Calculated properties

FrKI$_2$ (space group R$\bar{3}$m, No. 166), +3% (0001) biaxial strain | DD-r2SCANH | calculated energy gap 6.08 eV
Al4P3As (space group P-4m2), -1% biaxial strain in the (001) plane | HSE06 | calculated energy gap 1.99 eV
Co$_2$Ga$_2$Ge (space group P$\bar{3}$m1, No. 164) | HSE12 | calculated energy gap 0.00 eV
LiO (space group P-62m), +2% uniaxial strain along [1-100] | rSCAN | calculated energy gap 2.46 eV [observed: unstrained LiO (P63/mmc): optical gap 3.0 eV (powder, 295 K, UV/Vis diffuse reflectance)]
NiCuZnAl (space group F$\bar{4}$3m, No. 216) | PBEsol | calculated energy gap 0.00 eV
K$_2$MgH$_3$F (space group Immm, No. 71), +2% (001) biaxial strain, out-of-plane dimension fixed | TASK | calculated energy gap 6.32 eV
LiFeBr$_4$ (space group I$\bar{4}$, No. 82), lattice fixed to that of LiFeCl$_4$ | HISS (remark: doubtful: it relaxed to a cell whose proportions differ from the given one's by over 8%) | calculated energy gap 3.52 eV
CaY$_4$Se$_7$ (space group Cm, No. 8) | LDA | calculated energy gap 0.51 eV
Ca$_3$N$_2$ (tricalcium dinitride) (space group P$\bar{3}$m1, No. 164), -2.4% (10$\bar{1}$0) biaxial strain | GW (G₀W₀@r2SCAN) | calculated energy gap 2.72 eV [observed: unstrained Ca3N2 (α, anti-bixbyite, Ia-3): band gap 1.55 eV]
Ca$_4$PbTe$_5$ (space group I4/mmm, No. 139) | DD-RSH-CAM | calculated energy gap 1.72 eV
HgF$_2$ (mercury difluoride) (space group P3m1, No. 156) | DD-r2SCANH | calculated energy gap 3.77 eV
TaW3CN3 (space group Pmm2) | r2SCAN-L | calculated energy gap 0.00 eV
Ga$_3$AlP$_4$ (space group R3m, No. 160), -2.4% [0001] uniaxial strain | HSE06 | calculated energy gap 2.02 eV
In$_3$Ga$_3$As$_4$Bi$_2$ (space group P3m1, No. 156), lattice fixed to that of In$_3$Ga$_3$As$_4$Sb$_2$ | TASK | calculated energy gap 0.00 eV
Sr$_2$ZnO$_2$Br$_2$ (space group C2/m, No. 12), +1% (100) biaxial strain, out-of-plane dimension fixed | HSE06 | calculated energy gap 5.04 eV
AlN (space group F-43m), +1.2% shear strain between [001] and [110] | PBEsol | calculated energy gap 3.14 eV [observed: unstrained AlN (zincblende, F-43m): band gap 5.4 eV (indirect)]
CaAgP (space group P6$_3$/mmc, No. 194) | evGW@r2SCAN | calculated energy gap 0.89 eV
LaCuGa$_2$Al$_4$ (space group P4/mmm, No. 123) | PBEsol | calculated energy gap 0.00 eV
W4RhAl5 (space group P4/m), on the lattice of Ru4RhAl5 | r2SCAN | calculated energy gap 0.00 eV
Sb$_4$Se$_4$BrCl$_3$ (space group P3m1, No. 156), -1.2% [1$\bar{1}$00] uniaxial strain | GW (G₀W₀@r2SCAN) | calculated energy gap 1.60 eV
PtSnSb (space group Pmn21) | r2SCAN | calculated energy gap 0.00 eV
WIr (space group Cmmm, No. 65), lattice fixed to that of VIr | HSE06 | calculated energy gap 0.00 eV
Mg$_3$Zn$_2$CdCl$_6$ (space group C2/m, No. 12) | HSE06 (remark: doubtful: the cells may differ in a second way, such as a distortion that only some of them made, so their differences needn't come from the stated change) | calculated energy gap 0.76 eV
MgAl$_2$Se$_4$ (space group I$\bar{4}$, No. 82) | PBEsol | calculated energy gap 2.63 eV